Task: estimate the DFT (PBEsol) result for Ge₂Sb₂SeTe₄ in Cm ((001) biaxial strain, ε = -0.8%).
Answer: lattice parameter a 13.04 angstrom, b 5.890 angstrom, unit-cell parameter c 9.350 angstrom, calculated density 6.323 g/cm³, average nearest-neighbor distance 2.790 angstrom and shortest bond length from Sb to its first coordination sphere 2.900 angstrom

Task: estimate the GFN1-xTB (tight binding) result for InGa3N3As in P3m1 (+2.4% uniaxial strain along [0001], other dimensions held).
Answer: E(ε) − E(0) 4.289 meV/atom and uniaxial stress σ (positive in tension) 3.416 GPa

Q: What does SevenNet-0+D3(BJ) (machine-learned potential) give for AsSbSe2Te in R3m?
A: The Hill shear modulus is 11.55 GPa, the aggregate Young's modulus Y (VRH) is 32.03 GPa, the elastic stiffness constant C11 is 60.02 GPa, the elastic stiffness constant C12 is 39.22 GPa, the elastic stiffness constant C13 is 41.06 GPa and the elastic stiffness constant C33 is 62.29 GPa.

Task: estimate the revPBE result for face-centered cubic Pd.
Answer: elastic stiffness constant C44 63.67 GPa
When it is measured, the C44 is 71.7 GPa (fcc, 298 K).

Q: What does PBE+D3(BJ) give for aluminum indium arsenide (AlIn₅As₆) in Cm?
A: The cell volume per atom is 28 Å³/atom.

Task: estimate the DFT (PBE) result for barium indium vanadium oxide (Ba₂InVO₆) in P4/mmm.
Answer: formation energy from the elements -2.3 eV atom⁻¹

Q: What does DFT (PBEsol) give for a 2D sheet of tin selenide (SnSe₂)?
A: The lowest zone-centre optic mode frequency (negative when imaginary) is 108.9 cm-1.

Task: estimate the MACE-MPA-0 (machine-learned potential) result for L10 PdZn in P4/mmm (+1% uniaxial strain along [100]).
Answer: cell volume per atom 14 Å³/atom
Experimentally, unstrained PdZn (P4/mmm) has a volume of 14.06 Å³/atom (diffraction).

Task: estimate the hybrid DFT (HSE06) result for a 2D sheet of tungsten telluride (WTe₂).
Answer: E_vac − E_VBM 5.0 eV

Q: What does DFT (LDA) give for ScBiSe₂Te in R3m?
A: The bulk modulus B_0 is 45 GPa.

Q: What does DFT (PBE) give for MnPt intermetallic in Pm3̄m (remark: not the ground state)?
A: The cell volume per atom is 15 Å³/atom.
When MnPt (P4/mmm) is measured, the volume is 14.66 Å³/atom (diffraction).

Q: What does PET-MAD-S 1.6 (machine-learned potential) give for Y2GaIn2As in Amm2?
A: The Hill shear modulus is 19.22 GPa, the aggregate Young's modulus Y (VRH) is 50.81 GPa, the Poisson's ratio from the Hill-averaged bulk and shear moduli is 0.322, the longitudinal wave speed c_L in a polycrystal is 3.336 km s⁻¹, the v_t (polycrystal) is 1.710 km s⁻¹ and the Debye temperature Θ_D from the average sound velocity is 199.8 K.